Simulation summary

Calculations on BIr$_2$ (P6$_3$/mmc, no. 194) with r²SCAN yield a magnetic moment of 0.00 μB/atom.

With r2SCAN+rVV10, averaged at 300 K, we obtain for cesium chromium triiodide (C2/c, no. 15) an avg. m$_h$* of 3.33 m_0.

Calculations on Y2SiCl2 (R-3m) (temperature: 600) with a constant relaxation time in r2SCAN with spin-orbit coupling yield an undoped Seebeck coefficient at 600 K of -224 uV/K.

Calculations on ellisite (AsS$_3$Tl$_3$) with r²SCAN yield a magnetic moment of 0.00 μB/atom.

In the lab, Na2Ca(CO3)2 (Pbca) shows a volume of 12.20 Å³/atom (296 K, diffraction). Calculations on Na2Ca(CO3)2 (P1) with r²SCAN yield an atomic volume of 12.1 Å³ per atom.

With rev-vdW-DF2, we obtain for P$_2$PtS$_7$ (C2, no. 5) an E$_f$ of -0.20 eV atom⁻¹.

With r²SCAN, we obtain for AlLa$_3$MgS$_7$ (P6$_3$, no. 173) a magnetic moment of 0.00 μB/atom.

With r²SCAN, we obtain for CdKSb (P2$_1$3, no. 198) a crystal density of 4.14 g/cm^3, a formation energy with respect to competing phases of 76 meV/atom and an atomisation energy per atom of 1.94 eV atom⁻¹.

With at 0 K, the Pockels tensor, we obtain for AgAu$_3$O$_6$ (I4$_1$/a, no. 88) a largest clamped electro-optic coefficient of 0.00 pm/V, a maximum clamped electro-optic figure of merit n³r/ε (ε along the field) of 0.00 pm/V and a largest product of refractive index cubed and clamped Pockels coefficient of 0.00 pm/V.

With r2SCAN+rVV10, we obtain for CRh$_5$RuSc$_2$ (I4mm, no. 107) a magnetic moment of 0.00 μB/atom.

Calculations on B$_2$Na$_2$O$_6$Pt (R$\bar{3}$, no. 148) with HSE yield a calculated band-gap energy of 3.91 eV.

Calculations on GeMoZr (Pnma, no. 62) with r²SCAN yield an E$_f$ of -0.65 eV atom⁻¹.

In the lab, TiO2 (I41/amd) shows a linear thermal expansion coefficient of 6.6724 10⁻⁶/K (anatase, along c, 290.5 K). Calculations on anatase TiO2 (I41/amd) with PBEsol, quasi-harmonic to first order yield an axial thermal expansivity in the c direction at 300 K from DFT-PBEsol of 3.9 ppm/K.

Calculations on Li2Pt3B (P4332) with r²SCAN yield an E$_f$ of -0.61 eV atom⁻¹.

Calculations on Zr3Po3Cl14 (P2) with HSE06+D3 yield a formation energy with respect to competing phases of 27 meV/atom.

With r²SCAN, we obtain for Bi$_2$HgLa (P4/nmm, no. 129) a magnetic moment of 0.00 μB/atom.

With r2SCAN+rVV10, we obtain for Ag$_2$Ba$_2$I (R$\bar{3}$m, no. 166) a flat-surface absorptance averaged over the solar spectrum of 57 %, a plasmonic figure of merit −ε′/ε″ at 1550 nm of 0.00, a spectral reflectance at 1550 nm of 46 % and a difference in reflectivity between polarization directions at a wavelength of 1550 nm of 22 points.

With r²SCAN, we obtain for B$_2$C$_2$Yb (P4/mbm, no. 127) (remark: the magnetic order is undecided) a magnetic moment of 0.07 μB/atom.

With r2SCAN, from the Fermi surface, we obtain for UNpCo2 (P213) a ⟨ω$_p$⟩ of 1.80 eV.

Calculations on Bi$_2$IrRhZr$_2$ (I$\bar{4}$2d, no. 122) with r2SCAN+rVV10 yield a crystal density of 11.33 g/cm^3, a formation energy with respect to competing phases of 0 meV/atom and an atomisation energy per atom of 5.89 eV atom⁻¹.

Calculations on tetragonal PbSnF4 (P4/nmm) with HSE06, of the electrons alone, at long wavelengths yield a double refraction of 0.058 and a real part of the refractive index of 1.801.

Calculations on CsNbSSe$_2$ (Cmc2$_1$, no. 36) with r2SCAN+rVV10 yield an atomic volume of 29.6 Å³ per atom.

Calculations on Cu$_4$Li$_2$Na$_2$S$_5$ (R$\bar{3}$m, no. 166) with r²SCAN yield a smallest principal plasma frequency ħω_p of 0.39 eV, a flat-surface absorptance averaged over the solar spectrum of 59 % and a ratio of the second-largest to the largest principal plasma energy of 1.

Calculations on Cl$_2$LiTe (R$\bar{3}$m, no. 166) with r2SCAN+D4 yield a calculated smallest valence-to-conduction band separation at the same k-point of 1.13 eV.

Calculations on ZrCu2P2 (P-3m1) with r²SCAN yield a charge-current spin polarization P$_j$ (majority spin positive) of 0.0 %, a minimum plasma frequency over all directions of 2.50 eV, a largest plasma energy ħω_p along any direction of 3.21 eV, a resistivity–mean free path product of 42.5 10⁻¹⁶ Ω m², a resistivity × electron MFP, best axis of 31.8 10⁻¹⁶ Ω m² and a product of bulk resistivity and mean free path along the least favourable axis of 51.1 10⁻¹⁶ Ω m².

Calculations on Ba3SrSn3Si (C2/m) with r²SCAN yield a crystal density of 5.01 g/cm^3, a formation energy with respect to competing phases of 32 meV/atom, an atomisation energy per atom of 3.53 eV atom⁻¹ and a density of states at the Fermi energy of 0.27 per eV per atom.

Calculations on B$_2$Be$_3$C$_4$N$_4$ (C2, no. 5) with r2SCAN+rVV10 yield a static relative permittivity of 8.6.

With GGA-PBE, we obtain for Li2PtSn (F-43m) a calculated band-gap energy of 0.00 eV.

With HSE, we obtain for KF3 (R-3m) an E$_f$ of -1.33 eV atom⁻¹.

Calculations on β′-AgZn (Pm$\bar{3}$m, no. 221) with r2SCAN with the coupling to phonons yield a γ (r2SCAN) of 1.54 mJ/(mol K²).

With r2SCAN+rVV10, we obtain for Cs$_2$I$_6$SbTl (I4/m, no. 87) a magnetic moment of 0.00 μB/atom.

With PBEsol, with HSE06's band energies, we obtain for SrZn2P2 (P-3m1) (carriers: both) a p-type Seebeck coefficient magnitude predicted by that model for 10¹⁸ carriers/cm³ of 390 uV/K, a percentage of hole resistivity due to acoustic phonon scattering (rounded to the nearest 5%) of 5 % and a hole DOS effective mass from the HSE06 band structure of 0.48 m_0.